TaNbWAl in No. 99, superlattice period 1 + 1 by r2SCAN => cell volume per atom 16.8 A^3/atom
ordered YSn₀.₅Ge₀.₅ in No. 38, superlattice period 1 + 1 by PET-MAD-S 1.6 (machine-learned potential) => cell volume per atom 25.4 A^3/atom
rock-salt MgSe in Fm-3m by rSCAN => cell volume per atom 20.3 A^3/atom
CrB-type YGe in No. 63 by r2SCAN => cell volume per atom 22.7 A^3/atom
1T-LiTiS₂ in No. 164 by SevenNet-l3i5 (machine-learned potential) => cell volume per atom 16.0 A^3/atom [expt.: volume = 16.03 Å³/atom (diffraction)]
Nb₃Zn in No. 223 by PBEsol => cell volume per atom 16.6 A^3/atom
Cu₂Ni₂InSb in No. 44, superlattice period 1 + 1 by MACE-MPA-0 (machine-learned potential) => cell volume per atom 15.0 A^3/atom
PdPtNi₆ in No. 164, superlattice period 2 + 2 by r2SCAN => cell volume per atom 11.9 A^3/atom
ScTi3P2 in I4mm by PET-OMAD-S (machine-learned potential) => cell volume per atom 15.2 A^3/atom
ordered Ta₀.₅Nb₀.₅RuCoAl in No. 115, superlattice period 1 + 1 by PBEsol => cell volume per atom 13.7 A^3/atom
ordered Hf₀.₅Zr₀.₅NiAuSi₂ in No. 115, superlattice period 2 + 2 by PET-OMat-S (machine-learned potential) => cell volume per atom 15.4 A^3/atom
ordered Al₀.₅Ga₀.₅N in No. 156, superlattice period 3 + 3 by r2SCAN => cell volume per atom 10.9 A^3/atom
ordered CaHf₀.₅Ti₀.₅Sb₂ in No. 10, superlattice period 1 + 1 by PET-OMat-S (machine-learned potential) => cell volume per atom 27.4 A^3/atom
SrNiSnGe2 in I4mm by PET-OMat-S (machine-learned potential) => cell volume per atom 21.4 A^3/atom
FeRuAl2 in P4/mmm by r2SCAN => cell volume per atom 12.9 A^3/atom
ordered Hf₀.₅Zr₀.₅CuGa in No. 164, superlattice period 1 + 1 by OFR2 => cell volume per atom 15.9 A^3/atom